Calculated properties

r2SCAN run on CaSnO3 (Pnma) finished: incompressibility = 166 GPa [experiment: bulk modulus = 162.6 GPa (single crystal, single-crystal X-ray diffraction under pressure)]